crystal	space group	system	theory	remark	result	experiment
CuPdO2	Pmna	-	r2SCAN	-	magnetic moment 0.0 μB/atom	-
TlInF4	Cmcm	-	HSE06	-	volume 19 Å³/atom	-
AlTiSe3	Pnma	-	r2SCAN	-	density 4.18 g/cm³; energy above competing phases 20 meV/atom; cohesive energy 4.33 eV/atom; states at Fermi level 0.12 per eV per atom	-
KOsO3	Pm-3m	-	r²SCAN linear response	-	magnon bandwidth by linear response 291 meV; Curie-Weiss temperature by linear response -635 K; magnon speed by linear response 89.6 km/s	-
PbSe	I4/m	-	PBE	-	volume 33 Å³/atom	PbSe (Fm-3m): volume 28.45 Å³/atom (120 K, diffraction)
Li3Lu2Cl9	P1	wavelength: 1064	crystal optics for second-harmonic generation (r²SCAN+rVV10's bands, shifted to HSE06's gap)	-	birefringence at 1064 nm 0.009; shortest phase-matched harmonic 917 nm	-
Cs2NaAgBr6	I4/m	-	r²SCAN+rVV10	-	density 4.37 g/cm³; energy above competing phases 77 meV/atom; cohesive energy 2.72 eV/atom	-
CrBrCl	I4_1md	-	r²SCAN+U	-	spin polarisation of a current along its best direction 0.0 %; largest altermagnetic splitting 0.00 eV; mean altermagnetic splitting 0.000 eV; lead of the best altermagnetic order over the best other 0.0 meV per magnetic atom	-
RbHgScF6	Pmmm	no spin	r²SCAN+rVV10	-	formation energy -3.1 eV/atom	-
NaFeF4	Cmcm	-	r²SCAN+U	the magnetic order is undecided	magnetic moment 0.8 μB/atom	-
K2RhHfO6	Fm-3m	-	r2SCAN	-	magnetic moment 0.0 μB/atom	-
Mg2PtSi	P6_3/mmc	-	r2SCAN	-	formation energy -0.5 eV/atom	-
TlLuTeSe	P21/m	-	r²SCAN+rVV10	-	magnetic moment 0.0 μB/atom	-
K2SiAs2	Ibam	-	HSE06	-	magnetic moment 0.0 μB/atom	-
P3N3Br6Cl2	Cm	-	r²SCAN+D4	-	formation energy -0.4 eV/atom	-
Sc2Hf2Os3Pt	P4/mmm	-	r2SCAN	-	formation energy -0.9 eV/atom	-